Simulation summary

Calculations on monoclinic nickel tungstate (+2% biaxial strain in the (001) plane) with DFT-PBEsol (remark: not the ground state) yield a net magnetic moment μ of 0.33 μB per atom.
With MACE-MPA-0 (machine-learned potential), we obtain for Ba3Ti2S6 (I4/mmm) (+0.5% biaxial strain in the (001) plane) a lowest zone-centre optic mode frequency (negative when imaginary) of 42.56 cm⁻¹.
Calculations on ZrTaIr2 (Pm) with optB88-vdW yield an electronic density of states near the Fermi level (within about 0.2 eV) of 0.624 states/eV per atom and an average Fermi velocity of 3.819 10⁵ m/s.
With DFT (r2SCAN), we obtain for La₃Bi₆SbAs₂ (C2/m) (+0.5% biaxial strain in the (010) plane) an average volume per atom of 29.4 Å3/atom.
With DFT (r2SCAN), we obtain for Pb₃CdSe₂Te₂ (R3̄m) an average volume per atom of 30.2 Å3/atom.
With r²SCAN+D3(BJ), we obtain for Zn₆Te₅S (Cm) (-1% biaxial strain in the (001) plane) an a of 7.212 angstrom, a unit cell dimension b of 12.49 angstrom, a unit-cell parameter c of 7.444 angstrom, a theoretical density of 5.564 g/cm^3, a mean NN distance of 2.510 angstrom and a d_min(Te–first shell) of 2.592 angstrom.
With hybrid DFT (HSE06), we obtain for barium hexafluorotitanate (BaTiF₆) (Cmme) (on the lattice of BaZrF6) a lowest zone-centre optic mode frequency (negative when imaginary) of -216.3 cm⁻¹.
Calculations on SrPbHf₂S₅O (Imm2) with DFT-PBEsol yield an average volume per atom of 21.4 Å3/atom.
With SCAN+rVV10, we obtain for HfZrSi4C6 (Cm) a calculated energy gap of 0.63 eV.
With DFT (r2SCAN), we obtain for HfTa3Cr8 (P-4m2) an electronic density of states near the Fermi level (within about 0.4 eV) of 0.788 states/eV per atom.
With mBEEF, we obtain for Nb₃VC₂N₂ (Pmm2) (remark: doubtful: it includes the strain energy of another functional's geometry) a formation energy from the elements of -0.78 eV per atom.
With hybrid DFT (HSE06), we obtain for ordered Hg₀.₅Zn₀.₅Se (I4̄2d) (on the lattice of CdZnSe2) a calculated minimum direct band gap of 0.964 eV.
Calculations on Rh₂Pt (Immm) with PBEsol+DMFT yield a largest persistent d-electron local moment in the paramagnet of 0.164 μB, a maximum instantaneous local moment of a d shell of 1.313 μB and a QP mass enhancement of 1.193.
With DFT-PBEsol, we obtain for Sn₅Ge₂Pb₃ (Imm2) (remark: without LO-TO splitting) a highest-frequency Γ mode without LO–TO splitting of 207 cm⁻¹.
Calculations on ordered K₀.₂₅Rb₀.₂₅Li₀.₅I (Amm2) with DFT-PBEsol yield a directionally averaged hole effective mass (harmonic mean) of 0.888 m_e and a Γ-point frequency of the computational cell's topmost phonon branch of 321.1 cm⁻¹.
Calculations on MgHf₃As₄ (Pm3̄m) with DFT-PBEsol yield a polycrystalline Poisson's ratio ν (Hill average) of 0.258, a longitudinal acoustic velocity (polycrystalline average) of 4.753 km s⁻¹, a S-wave velocity of the polycrystalline material of 2.715 km s⁻¹ and a Debye temperature derived from elastic moduli of 333.9 K.
Calculations on MgBe₅S₂Te₄ (P3m1) (-3% uniaxial strain along [0001]) with hybrid DFT (HSE06) yield an average volume per atom of 20.8 Å3/atom.
With DFT (r2SCAN), we obtain for MgSnTe₂ (R3̄m) an a of 4.375 angstrom, a unit-cell parameter c of 21.45 angstrom, a theoretical density of 5.580 g/cm^3 and a mean NN distance of 3.053 angstrom.
Calculations on zinc-blende MgSe (F-43m) with DFT (r2SCAN) yield a direction-averaged lattice contribution to the thermal conductivity at 300 K of 27.68 W/mK and an isotopically pure lattice thermal conductivity κ_pure at 300 K, averaged over x, y and z of 30.72 W/mK.
With PET-OMat-S+D3(BJ) (machine-learned potential), we obtain for sodium metaborate (NaBO₂) (Cmc2₁) (+1.5% uniaxial strain along [010]) (remark: doubtful: it relaxed to a cell whose proportions differ from the given one's by over 8%; without LO-TO splitting) a highest-frequency Γ mode without LO–TO splitting of 1432 cm⁻¹.
With WC, we obtain for HfZrMoAu (P4mm) an electronic density of states near the Fermi level (within about 0.2 eV) of 0.769 states/eV per atom and an average Fermi velocity of 4.131 10⁵ m/s.
With hybrid DFT (HSE06), we obtain for ZnTl₂SiP₄ (I4̄2m) a lowest zone-centre optic mode frequency (negative when imaginary) of 57.57 cm⁻¹.
With PET-MAD-S 1.6 (machine-learned potential), we obtain for cristobalite-type PNO (I2₁2₁2₁) (+1% biaxial strain in the (010) plane) (remark: without LO-TO splitting) a highest-frequency Γ mode without LO–TO splitting of 1255 cm⁻¹.
As measured, unstrained MnSi (P213) has a highest zone-centre phonon of 447 cm⁻¹ (single crystal, 288 K, Raman scattering). Calculations on FeSi-type manganese monosilicide (+2.25% biaxial strain in the (001) plane, other dimensions held) with DFT-PBEsol (remark: without LO-TO splitting) yield a highest-frequency Γ mode without LO–TO splitting of 451 cm⁻¹.